Simulation summary

Task: estimate the rev-vdW-DF2 result for Ge2SSe in P21/m (-0.75% uniaxial strain along [010]).
Answer: harmonic mean of the directional hole effective masses 0.484 m_0, strain-induced change in total energy 0.237 meV per atom and uniaxial stress (+ tensile, − compressive) -0.446 GPa

Task: estimate the r²SCAN result for Zr₂SrBaO₆ in P4/mmm, #123 (+2.4% uniaxial strain along [001], other dimensions held) (remark: doubtful).
Answer: harmonic mean of the directional hole effective masses 1.331 m_0

Task: estimate the GGA-PBE result for InAlO₃ in P6₃/mmc, #194.
Answer: harmonic mean of the directional hole effective masses 1.479 m_0

Task: estimate the PBE+D3(BJ) result for InGaS2 in R3m (+2% biaxial strain in the (0001) plane, other dimensions held).
Answer: harmonic mean of the directional hole effective masses 0.283 m_0, strain-induced change in total energy 6.131 meV per atom and average in-plane stress (tensile positive) 2.111 GPa

In the lab, unstrained MoS2 (2H, P63/mmc) shows a hole mass of 0.8 m_e (in the basal plane, 20 K, ARPES).
Task: estimate the r²SCAN result for 3R-MoS₂ in R3m, #160 (+1% biaxial strain in the (0001) plane, other dimensions held).
Answer: harmonic mean of the directional hole effective masses 0.615 m_0

Q: What does GLLB-SC give for AlB₇N₈ in Cm, #8 (at 4 GPa) (remark: doubtful)?
A: The harmonic mean of the directional hole effective masses is 1.081 m_0.

Task: estimate the LDA result for SnSi₃Se₈ in P4̄, #81 (remark: doubtful).
Answer: harmonic mean of the directional hole effective masses 0.525 m_0

Q: What does LDA give for SnPSe₃ in P2₁/c, #14 (-3% uniaxial strain along [100], other dimensions held)?
A: The harmonic mean of the directional hole effective masses is 0.489 m_0, the strain-induced change in total energy is 3.664 meV per atom and the uniaxial stress (+ tensile, − compressive) is -1.617 GPa.

Q: What does mBJ give for Zn₃CaO₄ in Amm2, #38 (+1% biaxial strain in the (010) plane)?
A: The harmonic mean of the directional hole effective masses is 1.483 m_0.

Task: estimate the GGA-PBE result for ZrHfSi₂O₈ in I4̄, #82.
Answer: harmonic mean of the directional hole effective masses 1.476 m_0

Task: estimate the GLLB-SC result for LiCl in P6₃/mmc, #194 (remark: doubtful).
Answer: harmonic mean of the directional hole effective masses 1.652 m_0

Task: estimate the optB88-vdW result for AlY₃N₄ in Cm, #8 (remark: doubtful).
Answer: harmonic mean of the directional hole effective masses 0.664 m_0